* Mn2CuPb [F-43m]: MVS theoretical energy gap 0.00 eV
* LaYO3 [R-3], ε_biax = -0.75% in the (11-20) plane: TPSS theoretical energy gap 4.20 eV
* MoRu6Co [Cmm2], uniaxially strained by -1.6% along [010]: DFT (PBEsol) theoretical energy gap 0.00 eV
* C10H8Br2I2N2Pd [P-1]: DFT (LDA) theoretical energy gap 1.68 eV
* HfTiRh6In4 [Amm2], ε_biax = +2% in the (001) plane: EV93 theoretical energy gap 0.00 eV
* C3H2F6O4S2 [P21]: sX-LDA theoretical energy gap 7.05 eV
* HfZrS2Se2 [P3m1]: hybrid DFT (HSE06) theoretical energy gap 1.34 eV
* Al2GeSe [I-42d]: MS1 theoretical energy gap 1.65 eV
* CaIn2Te4 [I422]: hybrid DFT (HSE06) theoretical energy gap 1.43 eV
* CuCdGe2As4 [I-4], biaxially strained by +2.4% in the (001) plane, cell otherwise fixed: DFT (PBEsol) theoretical energy gap 0.00 eV
* IrCuZnGa [I-4m2], ε_biax = -1.2% in the (001) plane: TASK theoretical energy gap 0.00 eV
* Ca2ZnGe2O7 [P-421m]: MS2 theoretical energy gap 3.26 eV
* CrFCl2 [Immm], -1% biaxial strain in the (001) plane: r2SCAN+rVV10 theoretical energy gap 1.77 eV
* LaRuSi2 [Cmcm], lattice fixed to that of LaFeSi2: DFT (PBEsol) theoretical energy gap 0.00 eV
* Ti6C [P-31m], lattice fixed to that of Sc6C: HISS theoretical energy gap 0.00 eV
* KNaSrCaI6 [R3], +2% uniaxial strain along [11-20]: hybrid DFT (HSE06) theoretical energy gap 5.14 eV
* La3Ru2Ga3 [C2/m]: HSE03 theoretical energy gap 0.00 eV
* FeTe [Fm-3m]: DFT (r2SCAN) (remark: not the ground state) theoretical energy gap 0.00 eV
* InGa3Al3Sb7 [R3m]: vdW-DF2 theoretical energy gap 0.00 eV
* CsTlHg2Sb2 [P-3m1]: hybrid DFT (HSE06) theoretical energy gap 0.00 eV
* Cr [Im-3m], -0.5% biaxial strain in the (001) plane: vdW-DF theoretical energy gap 0.00 eV; vs measured: unstrained Cr (Im-3m): band gap 0 eV (a metal, no gap)
* Hg4ZnSeTe4 [R3m], on the lattice of Cd4ZnSeTe4: AM05 theoretical energy gap 0.00 eV
* Nb3Cr2Mo4 [P-3m1], on the lattice of Nb3W2Mo4: hybrid DFT (HSE06) theoretical energy gap 0.00 eV
* LiNbCoAl [F-43m], ε = -2.4% along [110], all other strain components zero: hybrid DFT (HSE06) theoretical energy gap 0.93 eV